First-principles data

Crystal; Symmetry; Case; experiment; Functional; Computed minimum direct energy gap [eV]
monoclinic ordered PbZr0.5Hf0.5Se3; Cm, no. 8; -; -; DFT (PBE); 1.478
Y4PO4Cl; C2/m; -; -; AM05; 0.704
4H-silicon carbide; -; initialized in the P63mc phase; SiC (cubic, F-43m): smallest direct gap 6.0 eV (300 K); GW (G0W0@PBE); 4.268
CuSbI4; P2/m; -; -; GW (G0W0@LDA); 0.985
wurtzite aluminum antimonide; P6_3mc, no. 186; -; AlSb (zincblende, F-43m): smallest direct gap 2.39 eV (at zone centre, extrapolated to 0 K); HSE06 hybrid DFT; 1.486
cinnabar-type mercury telluride; -; -; HgTe (F-43m): band gap 0 eV (a semimetal, at an unstated temperature); MS2; 0.628
Li6SbAsO8; P2; -; -; HSE06@PBE; 5.120
cubic Ba2TiSnO6; Fm-3m, no. 225; -; -; GW (G0W0@PBE); 4.732